* delta-Al3Pd2 [P-3m1, trigonal]: PBEsol near-Fermi-level density of states (DOS, window half-width ≈ 0.4 eV) 0.243 states/eV per atom
* CdAg6Mg5 [C2/m, monoclinic]: LDA (remark: doubtful) near-Fermi-level density of states (DOS, window half-width ≈ 0.4 eV) 0.258 states/eV per atom
* L12 Cu3Au, nickel atom occupying a copper lattice site (Ni(Cu)), 1/24 substitution: r2SCAN a 3.732 Å, average bond length at the dopant site (12 nearest neighbors) 2.625 Å, atomic volume change ΔΩ/Ω_0 -0.409 %
* ZrHf3Se5Te3 [Cm, monoclinic]: rVV10 a 26.87 Å, lattice parameter b 3.877 Å, c 6.703 Å, conventional-cell β 103.7 degrees
* L21 InCu2Ce: PBEsol near-Fermi-level density of states (DOS, window half-width ≈ 0.2 eV) 1.259 states/eV per atom, ⟨v_F⟩ 2.098 10⁵ m/s, spin polarisation in the vicinity of the Fermi level 31.88 %, maximum site-projected spin moment 0.256 μ_B [lab value: ordered moment = 0.4 μB (single crystal, for Ce, neutron scattering)]
* W2Sn2TeS7 [P1]: BEEF-vdW calculated band gap E_g 0.00 eV
* KN2O2SF5 [P2_1/m, monoclinic], hydrogen atom occupying an oxygen lattice site (H(O)) (2-fold site), 1/8 substitution: HSE06+D3(BJ) (remark: doubtful: the cell isn't fully relaxed) calculated largest gap near E_F 2.437 eV, calculated energy gap between occupied and unoccupied states 2.437 eV, total spin moment m_s of the cell 1 μ_B, maximum site-projected spin moment 0.327 μ_B
* Mg2Cd2S3Se [Cm], (010) surface, 4.1 Å film: HSE06 ionization potential 6.90 eV
* ZnCaGe (11-20) surface [P6_3/mmc, hexagonal], 6.4 Å thick: PET-OMat-S (machine-learned potential) surface energy per unit area 1.00 J/m2
* CoPt2Al [I4/mmm]: PBEsol near-Fermi-level density of states (DOS, window half-width ≈ 0.4 eV) 0.722 states/eV per atom, spin polarisation in the vicinity of the Fermi level -57.44 %, maximum site-projected spin moment 1.671 μ_B
* Mo5NbTi (100) surface [Fmm2, orthorhombic], 7.9 Å thick: HISS (remark: doubtful: it includes the strain energy of another functional's geometry) surface energy per unit area 3.42 J/m2
* Ag2CuPd6V3 [Cmmm, orthorhombic]: r2SCAN cell volume per atom 14.6 Å³ per atom